With a Pourbaix diagram (r2SCAN, with tabulated energies of ions and oxides), we obtain for beta1-ZnNi (pH: 7) a thermodynamic driving force for aqueous decomposition at pH 7 and a potential of 0 V of 0.27 eV atom⁻¹, a proportion of atoms other than O and H forming aqueous or gaseous species at 0 V and pH 7 of 50 % and a volume ratio of oxygen-containing solid products to the parent phase at pH 7 and 0 V of 0.0.